Comparing methods with experiment: lattice constant c

Y6FeSb2 (P-62m): calculated: GGA-PBEsol 4.084 Å | experiment: 4.193 Å (diffraction)
Ce2N2Se (P-3m1): calculated: HSE 6.916 Å | experiment: 7.048 Å (single crystal, single-crystal X-ray diffraction)
TiO2 (I4/m): calculated: GGA-PBEsol 3.762 Å; r²SCAN 3.762 Å | experiment: 2.97 Å (hollandite TiO2(H))
Ca2Bi (I4/mmm): calculated: GGA-PBE 17.03 Å; GGA-PBEsol 16.83 Å | experiment: 16.54 Å (diffraction)
MgZn2-type BaMg2: calculated: DFT-LDA 10.28 Å; r²SCAN 10.56 Å; GGA-PBEsol 10.44 Å | experiment: 10.68 Å (C14); 10.66 Å (C14); 10.676 Å (MgZn2 type (C14)); 10.655 Å (C14)
ZnSb2O6 (P42/mnm): calculated: HSE 9.265 Å; GGA-PBE 9.416 Å; GGA-PBEsol 9.341 Å | experiment: 9.24 Å (tetragonal); 9.26 Å (trirutile); 9.28 Å (single crystal, X-ray diffraction)
3R-CaSi2 (R-3m): calculated: r²SCAN 15.84 Å; GGA-PBEsol 15.67 Å | experiment: 15.882 Å (3-layer polytype, powder X-ray diffraction)
rhombohedral NdOF (R-3m): calculated: GGA-PBEsol 19.48 Å | experiment: 19.702 Å (β, rhombohedral); 19.7 Å (rhombohedral, hexagonal axes); 19.628 Å (diffraction)